Calculated properties

- Ti5VC3 [No. 65]: r²SCAN atomic volume 12.8 Å3/atom
- TiNbFeCo [No. 216]: r²SCAN atomic volume 13.9 Å3/atom
- Na4PbGe2S6 [No. 5]: r²SCAN atomic volume 22.9 Å3/atom
- K6Co2O5 [No. 136]: r2SCAN+U atomic volume 19.6 Å3/atom; vs expt.: volume 19.91 Å³/atom (293 K, diffraction)
- MgZrPtCu [No. 216]: r²SCAN atomic volume 16.7 Å3/atom
- Ti2VAu [No. 40]: r²SCAN atomic volume 15.9 Å3/atom
- Ag2InSnSe4 [Pmn21]: r2SCAN+rVV10 atomic volume 28.1 Å3/atom
- Ca2Ni3GaGe4 [P-4m2]: r²SCAN atomic volume 16.7 Å3/atom
- Sr4LaMn5O15 [No. 12]: r2SCAN+U atomic volume 11.2 Å3/atom
- C4H8AgFN8 [P-1]: r2SCAN+rVV10 atomic volume 9.7 Å3/atom; vs expt.: volume 10.10 Å³/atom (diffraction)
- La2NiIr [No. 38]: r²SCAN atomic volume 23.4 Å3/atom
- Cs8Sb2Te [No. 71]: r2SCAN+rVV10 atomic volume 49.7 Å3/atom
- IrIn2 [No. 70]: r²SCAN atomic volume 20.0 Å3/atom
- Cu2PuCl8 [P-1]: r2SCAN+U+rVV10 atomic volume 24.7 Å3/atom
- TiTa3Mn8 [No. 156]: r²SCAN atomic volume 14.2 Å3/atom
- PuCCl [No. 12]: r2SCAN+rVV10 atomic volume 20.1 Å3/atom